Q: What does MACE-MPA-0 (machine-learned potential) give for CaPbNb$_2$O$_6$ (space group No. 123)?
A: The volume per atom is 13.5 Å³/atom.

Q: What does rev-vdW-DF2 give for AlB$_4$N$_4$P (space group No. 8) (at 2.5 GPa) (remark: doubtful)?
A: The hole effective mass (harmonic mean over directions) is 0.454 m_0.

Task: estimate the LDA result for Ge2SiN4 (space group P21/m) (+0.8% biaxial strain in the (001) plane).
Answer: hole effective mass (harmonic mean over directions) 1.299 m_0, strain energy E$_s$ 1.722 meV atom⁻¹ and average in-plane normal stress (+ tensile, − compressive) 3.122 GPa

Q: What does PET-OMAD-S (machine-learned potential) give for niobium dioxide (space group No. 141) (-1.5% biaxial strain in the (110) plane)?
A: The volume per atom is 11.5 Å³/atom.
When unstrained NbO2 (I41/a) is measured, the volume is 11.69 Å³/atom (diffraction).

Q: What does rev-vdW-DF2 give for BaPbO$_2$ (space group No. 28)?
A: The calculated VBM–CBM gap is 1.75 eV.

Q: What does PBE give for CdZnSeTe (space group No. 160) (-1.2% biaxial strain in the (10-10) plane)?
A: The c-axis length is 21.10 Å, the volumetric mass density is 5.500 g/cm3, the mean nearest-neighbour distance is 2.565 Å, the d$_{min}$(Se–first shell) is 2.465 Å, the longest Se–X distance (X = first-shell neighbor) is 2.674 Å and the (10$\bar{1}$0) out-of-plane strain is 1.054 %.

Task: estimate the PBEsol result for tin triphosphide (space group No. 166).
Answer: density of states within about 0.2 eV of the Fermi energy 0.232 states/eV per atom

Task: estimate the MACE-MPA-0+D3(BJ) (machine-learned potential) result for Pb$_2$HfZrO$_6$ (space group No. 107).
Answer: frequency of the lowest Γ-point optical mode (negative values denote imaginary frequencies) -86.76 cm⁻¹

Task: estimate the PBEsol result for a 2D sheet of germanium monosulfide.
Answer: E$_{vac}$ − E$_{CBM}$ 3.33 eV

Task: estimate the PBE result for Sn5Si3 (space group P-43m).
Answer: enthalpy of formation 0.15 eV/atom

Q: What does PBE give for Pb$_2$Ge$_5$Si$_5$ (space group No. 156) (+0.8% biaxial strain in the (0001) plane)?
A: The density of states within about 0.4 eV of the Fermi energy is 0.101 states/eV per atom.

Q: What does LDA give for monoclinic germanium phosphide?
A: The volume per atom is 19.2 Å³/atom.
Experimentally, it has a volume of 20.75 Å³/atom (90 K, diffraction).

Q: What does MACE-MPA-0 (machine-learned potential) give for a 2D sheet of GeGaSbTe$_4$?
A: The enthalpy of formation is -0.16 eV/atom.

Q: What does PBE give for KO4Cl (space group F-43m) (remark: without LO-TO splitting)?
A: The top zone-centre optical mode is 1016 cm⁻¹.

Q: What does PBE+D3(BJ) give for TiSn$_3$S$_4$Se$_4$ (space group No. 156) (+1% uniaxial strain along [0001])?
A: The calculated VBM–CBM gap is 0.17 eV.

Task: estimate the r2SCAN result for Mg$_6$ZnS$_7$ (space group No. 166).
Answer: calculated minimum direct energy gap 2.784 eV